Computed values

Formula & Symmetry & System & Functional & Remark & Result & experiment \\
\hline
Sc$_3$InBN$_5$ & I4mm & - & PET-OMAD-S (machine-learned potential) & - & atomic volume 11 Å3/atom & - \\
Mn$_3$Pd & Pmm2 & - & WC & - & computed energy band gap 0.0 eV & - \\
TiPdNi$_2$Ge$_4$ & Pm & - & DFT (PBEsol) & - & electronic DOS in a window of about ±0.2 eV centered on the Fermi energy 0.645 states/eV per atom & - \\
Pt$_6$Si$_2$Ge & P$\bar{6}$ & under +1.8% shear between [0001] and [11$\bar{2}$0] & DFT (PBEsol) & - & electronic DOS in a window of about ±0.2 eV centered on the Fermi energy 0.204 states/eV per atom; ΔE vs. the undeformed cell 1.322 meV per atom; shear stress τ 1.599 GPa & - \\
CsAuAgCl$_3$ & Ama2 & +1.2% equibiaxial strain in (001) & DFT (PBE) & doubtful & harmonic mean of the directional hole effective masses 3.489 m_0 & - \\
NiO & - & 2D sheet & PW91 & - & total magnetic moment per atom 0.6 μB/atom & - \\
NbSSe & - & sheet, -1.5% uniaxial strain in its plane, at right angles to a shortest lattice vector & PET-MAD-S 1.6 (machine-learned potential) & - & ΔE vs. the undeformed cell 1.201 meV per atom; in-plane uniaxial stress (+ tensile, − compressive) -0.805 N/m & - \\
K2ZnHgBr6 & P4/mmm & at 4.5 GPa & MACE-MPA-0 (machine-learned potential) & - & atomic volume 29 Å3/atom & - \\
CuPt-ordered Ga2PAs & R3m & -1.5% biaxial strain in the (11-20) plane & PET-OMat-S (machine-learned potential) & - & min. optical phonon freq. at Γ (imag. as negative) 60.14 cm⁻¹ & - \\
Mg2Cd6S3Se5 & Cm & -1% biaxial strain in the (001) plane & MACE-MPA-0 (machine-learned potential) & - & ΔE vs. the undeformed cell 1.056 meV per atom; direction-averaged in-plane stress σ$_{ip}$ (positive for tension) -0.608 GPa & - \\
Sr$_4$BiSb & Fmm2 & - & MACE-MPA-0 (machine-learned potential) & - & atomic volume 39 Å3/atom & - \\
InS & - & sheet, on the lattice of InSe & DFT (PBEsol) & without LO-TO splitting & highest-frequency Γ mode without LO–TO splitting 264 cm⁻¹ & - \\
MnZnTe$_2$ & R$\bar{3}$m & +2.4% uniaxial deformation along [0001] & CHGNet 0.3.0 (machine-learned potential) & - & ΔE vs. the undeformed cell 1.179 meV per atom; uniaxial stress σ (positive in tension) 0.630 GPa & - \\
Pb$_2$MgMoO$_6$ & C2/m & - & MACE-MPA-0 (machine-learned potential) & - & min. optical phonon freq. at Γ (imag. as negative) -31.35 cm⁻¹ & - \\
AlP$_2$N$_3$ & C2/m & -0.5% equibiaxial strain in (001) & rev-vdW-DF2 & doubtful & electronic DOS in a window of about ±0.4 eV centered on the Fermi energy 0.168 states/eV per atom & - \\
Tl$_2$NiGaF$_7$ & Imma & - & PBE+U & - & unit cell dimension a 7.734 Å; b 10.72 Å; c lattice constant 8.340 Å & - \\
CaIn$_2$BiP & P6$_3$mc & - & DFT (PBE) & - & E$_{form}$ -0.4 eV per atom & - \\
GeSe$_2$ & - & 2D sheet, ε$_{biax}$ = +1.6% in plane & DFT (PBEsol) & - & conduction band minimum below the vacuum level 5.8 eV & - \\
anatase-type SnO$_2$ & - & - & PW91 & - & Hill-averaged shear modulus G$_H$ 40.03 GPa; Hill-averaged Young's modulus 108.4 GPa; second-order elastic constant C$_{11}$ 241.6 GPa; second-order elastic constant C$_{12}$ 53.35 GPa; second-order elastic constant C$_{13}$ 92.71 GPa & SnO2 (P42/mnm): shear modulus = 101.8 GPa (single crystal, average of measured elastic constants), Young's modulus = 263 GPa (298 K) \\
Mg$_2$ZnO$_3$ & P$\bar{3}$m1 & -2% uniaxial deformation along [0001] & GW (G₀W₀@PBE) & - & computed energy band gap 5.2 eV & - \\
ordered Na$_{0.5}$Li$_{0.5}$Ta$_{0.5}$Nb$_{0.5}$O$_3$ & R3 & - & DFT (r2SCAN) & - & computed energy band gap 3.6 eV & - \\
Ga3AlN3P & P3m1 & +0.75% biaxial strain in the (0001) plane & DFT (PBE) & - & atomic volume 14 Å3/atom & - \\
CoZrH$_3$ & Cmcm & - & rev-vdW-DF2 & - & E$_{form}$ -0.4 eV per atom & - \\
Ti$_3$Nb$_2$Cr$_3$N$_8$ & Pm & +1.2% equibiaxial strain in (010) & DFT (PBEsol) & - & electronic DOS in a window of about ±0.4 eV centered on the Fermi energy 0.450 states/eV per atom; spin polarization P close to the Fermi level 2.06 %; highest spin magnetic moment among all atomic sites 1.884 Bohr magnetons; ΔE vs. the undeformed cell 4.252 meV per atom; direction-averaged in-plane stress σ$_{ip}$ (positive for tension) 6.125 GPa & - \\
TiSn$_3$Se$_8$ & P2/m & - & PBE+D3(BJ) & - & atomic volume 24 Å3/atom & - \\
ordered In$_{0.8}$Al$_{0.2}$P$_{0.8}$As$_{0.2}$ & Cm & - & SevenNet-0 (machine-learned potential) & - & min. optical phonon freq. at Γ (imag. as negative) 53.95 cm⁻¹ & - \\
TiTaPt$_2$Si$_4$ & P2/m & - & vdW-DF-cx & doubtful: it includes the strain energy of another functional's geometry & E$_{form}$ -0.6 eV per atom & - \\
rhombohedral KNbO$_3$ & R3m & relaxed from R3m & DFT (PBEsol) & doubtful: it includes the strain energy of another functional's geometry & E$_{form}$ -2.6 eV per atom & KNbO3 (orthorhombic perovskite, Amm2): formation enthalpy = -1336 kJ/mol (powder, 298 K, oxide melt solution calorimetry with thermochemical cycle) \\
Y$_3$Si$_6$N$_{11}$ & P4bm & +1% uniaxial deformation along [001] & GFN1-xTB (tight binding) & - & computed E$_g$ (direct) 0.548 eV & - \\
In$_5$GaTe$_4$Se$_2$ & - & 2D sheet, ε$_{biax}$ = +2% in plane & DFT (PBEsol) & - & conduction band minimum below the vacuum level 4.2 eV & - \\
ordered In$_{0.5}$Ga$_{0.5}$Sb & P3m1 & - & DFT-LDA & doubtful & Hill-averaged shear modulus G$_H$ 24.18 GPa; Hill-averaged Young's modulus 62.43 GPa; second-order elastic constant C$_{11}$ 82.45 GPa; second-order elastic constant C$_{12}$ 37.81 GPa; second-order elastic constant C$_{13}$ 26.09 GPa; second-order elastic constant C$_{33}$ 104.0 GPa & - \\
Hf4SSe7 & Cm & +1.2% biaxial strain in the (100) plane & PBE+D3(BJ) & - & maximum distance from Se to its first-shell neighbors 2.692 Å; lattice strain perpendicular to the (100) planes -0.485 % & - \\